First-principles data

wakefieldite (yttrium vanadate) by G0W0 with the Bethe-Salpeter equation (from r²SCAN) -> calculated G0W0+BSE optical gap 4.20 eV, lowest direct exciton energy (G0W0+BSE) 4.20 eV, calculated Eb of the optical-gap exciton 1.00 eV [measured: band gap = 3.78 eV (optical absorption)]